A (22-1)-oriented surface of monoclinic PtGaS (platinum gallium sulfide) [No. 14] was studied in r²SCAN, where its surface energy σ equals 0.68 J/m2.

Within r²SCAN, cubic TaB12 (tantalum boride) [No. 225] is found to have a volumetric mass density of 5.26 g/cm³, a decomposition energy (negative if stable) of 186 meV per atom, a cohesive energy E_c of 6.33 eV per atom and a total DOS at the Fermi energy of 0.11 per eV per atom.

A (001)-oriented surface of tetragonal intermetallic FeNi2 [No. 123] was studied in r²SCAN, where its surface energy σ equals 2.54 J/m2.

Within r²SCAN, a (001)-oriented surface of monoclinic ZnSc8Hf6N15 (zinc scandium hafnium nitride) [No. 12] is found to have a surface energy σ of 1.80 J/m2.

monoclinic Hg3NiO5 (mercury nickel oxide) [No. 15] was studied in r2SCAN+U, where its ΔH_f equals -0.43 eV per atom.

Within Boltzmann equation in r2SCAN, cubic Rb2Pb2O3 (rubidium lead oxide) [No. 199] (temperature: 300) is found to have an average lattice thermal conductivity at 300 K (r2SCAN) of 1.07 W/m-K, a κ_lat along the lowest-conductivity axis (T = 300 K, BTE, r²SCAN) of 1.07 W/m-K, a highest-to-lowest directional ratio of lattice thermal conductivity κ_l at 300 K obtained by solving the BTE with r2SCAN force constants of 1.00, a ⟨Γ/ω⟩ (phonon BTE, r2SCAN, 300 K) of 5.86 % and a Wigner coherence term as a fraction of the total lattice thermal conductivity at 300 K (r2SCAN, Boltzmann transport) of 17.29 %.

monoclinic Bi2Ti2O7 (bismuth titanium oxide) [No. 9] was studied in r2SCANh, where its ion-clamped dielectric constant equals 5.94, its lowest optical phonon frequency at Γ equals 29 1/cm and its ω_max(Γ) with LO–TO splitting equals 827 1/cm.

Within isotropic Eliashberg theory in r2SCAN, trigonal Sc5S4Cl2 [No. 164] (spin-orbit: if heavy) is found to have an isotropic Migdal–Eliashberg critical temperature of 8.7 K.

Within r2SCAN+rVV10, orthorhombic NbS4 (niobium sulfide) [No. 66] (non-spin-polarized) is found to have a ΔH_f of -0.73 eV per atom.

Within r2SCAN+rVV10, rhombohedral BiTe (bismuth telluride) [No. 160] is found to have a volume of 34.5 Å³/atom. As measured, BiTe (P-3m1) has a volume of 33.94 Å³/atom (diffraction).

tetragonal CmFeB [No. 129] was studied in r²SCAN, where its ΔH_f equals -0.21 eV per atom.

Within AMSET without the carriers' screening of phonons (r2SCAN's bands fitted to HSE06's, with spin-orbit coupling), tetragonal ThAl4C4 (thorium aluminum carbide) [No. 87] (temperature: 900, bands: hse06, carriers: electrons, doping: 19) is found to have an AMSET thermopower at n = 10¹⁹ cm⁻³ and T = 900 K of -155 μV/K, a peak n-type thermoelectric power factor S²σ at 900 K from AMSET of 11.1 μW/(cm K²), a maximum n-type power factor along the best axis at 900 K (AMSET) of 21.9 μW/(cm K²), a thermoelectric power factor (PF) anisotropy ratio, best/worst axis, with electron doping optimised for the best axis (AMSET, T = 900 K) of 3.8 and a peak dimensionless figure of merit for electron carriers at 900 K with an assumed phonon thermal conductivity κ_ph of 0.63.

Within r2SCAN+U, monoclinic Li2NiSnO4 (lithium nickel tin oxide) [No. 10] is found to have a ΔH_f of -1.89 eV per atom.

Ba2ZnS3 [Pnma] was studied in r2SCAN, without spin-orbit coupling, over all directions, where its effective mass of electrons equals 0.59 mₑ.

trigonal ScAl20N19 (scandium aluminum nitride) [No. 156] was studied in r2SCAN, from the optical spectrum, where its plasma frequency ω_p of the free electrons equals 2.39 eV.

A (110)-oriented surface of cubic Sr3NdO4 (strontium neodymium oxide) [No. 221] was studied in r²SCAN, where its surface energy σ equals 0.85 J/m2.